[rev-vdW-DF2] SnGeS4 (P-3m1): volume per atom = 21.4 Å^3/atom
[DFT-PBEsol] Bi2Na3 (C2/c), ε_[100] = -1.2%, uniaxial: volume per atom = 29.7 Å^3/atom
[SevenNet-0 (machine-learned potential)] Zn3MgO4 (Cc): volume per atom = 12.4 Å^3/atom
[PET-OMAD-S (machine-learned potential)] AlGa2P2As (Imm2): volume per atom = 21.0 Å^3/atom
[DFT-PBEsol] AlGa3As4 (R3m): volume per atom = 22.8 Å^3/atom
[PET-OMat-S (machine-learned potential)] NiAs-type chromium monoarsenide: volume per atom = 16.5 Å^3/atom [expt.: CrAs (Pnma): volume 15.57 Å³/atom (diffraction)]
[PET-OMat-S (machine-learned potential)] FeCo (R-3m), starting from the CuPt-type structure: volume per atom = 11.3 Å^3/atom [expt.: FeCo (Pm-3m): volume 11.66 Å³/atom (diffraction)]
[SevenNet-l3i5 (machine-learned potential)] cubic GaMn3 (Fm-3m), +1% (001) biaxial strain (remark: not the ground state): volume per atom = 12.1 Å^3/atom
[SevenNet-l3i5 (machine-learned potential)] ZrTiSi2O8 (I-4m2): volume per atom = 10.7 Å^3/atom
[PBE+D3(BJ)] TiHfS4 (P2/m), at p = 4 GPa: volume per atom = 18.3 Å^3/atom
[MACE-MPA-0+D3(BJ) (machine-learned potential)] MgSnO2 (P4mm), at 4 GPa: volume per atom = 15.8 Å^3/atom
[DFT (r2SCAN)] BiFeSrPbO6 (F-43m) (remark: not the ground state; doubtful): volume per atom = 13.5 Å^3/atom
[DFT (LDA)] Ag2SeBr6 (Fm-3m): volume per atom = 25.9 Å^3/atom
[rev-vdW-DF2] Si5O6 (P2_1/c): volume per atom = 10.3 Å^3/atom
[DFT-PBE] In3BN4 (Cm): volume per atom = 13.6 Å^3/atom
[DFT-PBEsol] vacancy-ordered double perovskite cesium chlorostannate (Fm-3m): volume per atom = 30.8 Å^3/atom [expt.: volume 30.97 Å³/atom (diffraction)]
[DFT (LDA)] CuCdZn4O6 (R3): volume per atom = 11.9 Å^3/atom
[PET-OMAD-S+D3(BJ) (machine-learned potential)] Al3Sc2YN6 (Amm2): volume per atom = 10.3 Å^3/atom
[MACE-MPA-0 (machine-learned potential)] Zr3C2 (P63/mmc): volume per atom = 15.9 Å^3/atom
[DFT-PBEsol] Al6Sb5As (Pm), ε_[100] = -3%, uniaxial: volume per atom = 27.8 Å^3/atom
[PBE+U] Ni3Rb2Ge5O14 (P-1): volume per atom = 13.7 Å^3/atom
[DFT-PBE] MoWO6 (P4mm), at p = 4.5 GPa: volume per atom = 13.9 Å^3/atom
[DFT-PBEsol] titanium(IV) oxide-II (Pbcn), -1.2% (010) biaxial strain: volume per atom = 10.0 Å^3/atom [expt.: unstrained TiO2 (P42/mnm): volume 10.39 Å³/atom (300 K, diffraction)]
[DFT-PBEsol] Zn4S3Se (P3m1), +1% biaxial strain in the (0001) plane: volume per atom = 20.3 Å^3/atom